## InGaO3 (R-3), ε_[1-100] = -1.6%, uniaxial
PBEsol results
V/N: 11.3 A^3/atom
expt.: unstrained InGaO3 (P63/mmc): volume = 11.42 Å³/atom (diffraction)